Calculated properties

According to PET-OMat-S (machine-learned potential), Fe6AgSn4 in R-3m has a formation enthalpy of 0.15 eV atom⁻¹.
According to PBEsol, CdPtAs₂ in R3m, No. 160 (on the lattice of MgPtAs2) has an electronic DOS in a window of about ±0.2 eV centered on the Fermi energy of 0.543 states/eV per atom and a Fermi-surface average of v_F of 5.946 10⁵ m/s.
At the GW (G₀W₀@LDA) level, KI in Pm-3m shows a computed E_g (direct) of 5.647 eV. In experiments on KI (Fm-3m), the band gap is 6.17 eV.
At the PBEsol level, RuNi₂Cu₂ in C2/m, No. 12 (+3% biaxial strain in the (100) plane) shows a net magnetic moment μ of 0.37 μ_B/atom.
According to PBE+D3(BJ), Zr2Br5Cl3 in P1 (-1.2% biaxial strain in the (010) plane) (remark: doubtful) has a CBM effective mass of 3.02 m_e.
According to PET-OMat-S (machine-learned potential), delta-niobium mononitride has a polycrystalline P-wave velocity of 6.673 km s⁻¹, an aggregate shear-wave velocity V_S of 2.893 km s⁻¹ and a Debye temperature from elastic constants of 436.7 K. Measurements on NbN (Fm-3m) find a Debye temperature of 363 K (calorimetric, heat capacity). Measurements on NbN (hexagonal epsilon-NbN, P63/mmc) find a longitudinal speed of sound of 8.77 km/s (ceramic, 300 K, ultrasonic interferometry) and a transverse speed of sound of 4.91 km/s (ceramic, 300 K, ultrasonic interferometry).
At the rev-vdW-DF2 level, Sc₂MnGeTe₅ in P3m1, No. 156 shows a net magnetic moment μ of 0.55 μ_B/atom.
At the PBE level, ferrous sulfide (FeS) in F4̄3m, No. 216 shows a volume per atom of 15.2 Å3/atom. Measurements on FeS (P-62c) find a volume of 15.11 Å³/atom (diffraction).
At the PBEsol level, Cd₂SSe in P3m1, No. 156 (+0.5% uniaxial strain along [11-20]) shows a ⟨ε_⊥⟩ of -0.182 %.
According to PBE+D3(BJ), titanic chloride (TiCl₄) in P2/c, No. 13 (on the lattice of ZrCl4) has a lowest q = 0 optical phonon frequency ν_opt (minus sign if imaginary) of 32.39 cm⁻¹, an average high-frequency dielectric constant of 3.555 and an isotropically averaged refractive index n(λ → ∞) of 1.885.
According to PBE, GaAlSb₂ in P4̄m2, No. 115 (remark: without LO-TO splitting) has a highest phonon wavenumber at q = 0 (without LO–TO splitting) of 315 cm⁻¹.
At the PBE level, Hf₃Mo₃C₂N₄ in P3̄m1, No. 164 (at 5 GPa) shows an electronic DOS in a window of about ±0.4 eV centered on the Fermi energy of 0.437 states/eV per atom.
At the PBE level, Mn₆Ni₁₆Si₇ G-phase shows a net magnetic moment μ of 0.77 μ_B/atom.
According to r²SCAN, fluorite-type PtAl2 in Fm-3m has an electronic DOS in a window of about ±0.2 eV centered on the Fermi energy of 0.377 states/eV per atom and a Fermi-surface average of v_F of 10.30 10⁵ m/s.
According to r²SCAN+rVV10, Co3Pd2Ni3 in Pm (+2% biaxial strain in the (001) plane) has a net magnetic moment μ of 1.11 μ_B/atom.
According to r²SCAN, 2H-aluminum nitride has a computed E_g (direct) of 4.768 eV. When AlN (P63mc) is measured, the band gap is 6.2 eV (adamantine, 300 K).
According to PBE, Ge2SSe3 in C2 (-0.8% uniaxial strain along [001]) has a lowest q = 0 optical phonon frequency ν_opt (minus sign if imaginary) of 47.43 cm⁻¹, an average high-frequency dielectric constant of 6.826 and an isotropically averaged refractive index n(λ → ∞) of 2.613.
According to PET-OMAD-S (machine-learned potential), Hf₂Nb₃CN₄ in Immm, No. 71 has a formation enthalpy of -1.36 eV atom⁻¹.
At the SevenNet-0 (machine-learned potential) level, Cu₂HOI in Pnma, No. 62 shows a volume per atom of 19.0 Å3/atom.
At the HSEsol level, pyrochlore lanthanum dititanate in Fd3̄m, No. 227 shows a computed VBM–CBM gap of 4.37 eV. Experiment gives La2Ti2O7 (monoclinic perovskite, P21) a band gap of 3.8 eV.
According to Stillinger-Weber (force field), Zn₃HgSe₄ in Pm, No. 6 (-1% biaxial strain in the (010) plane) has an E_strain of 1.613 meV/atom and an average in-plane normal stress (+ tensile, − compressive) of -1.087 GPa.
According to r²SCAN+rVV10, PbGeP₂ in R3m, No. 160 (remark: doubtful: the gap is so narrow that the bands may be inverted) has a CBM effective mass of 0.32 m_e.
At the vdW-DF-cx level, Chevrel-phase NaMo₆Se₈ (+3% biaxial strain in the (10-10) plane) shows an electronic DOS in a window of about ±0.4 eV centered on the Fermi energy of 0.509 states/eV per atom.
According to r²SCAN, LaPd₂In in P6₃/mmc, No. 194 (at 8 GPa) has a cell length a of 4.576 Å, a unit-cell edge length c of 9.061 Å, a density ρ of 9.430 g cm⁻³, a nearest-neighbor distance averaged over all atoms of 2.811 Å, a smallest first-neighbour distance of palladium of 2.745 Å and a distance from Pd to its farthest first-shell neighbor of 3.049 Å. Measurements on LaPd2In (P63/mmc) at ambient pressure find a = 4.649, c = 9.362 Å (powder X-ray diffraction).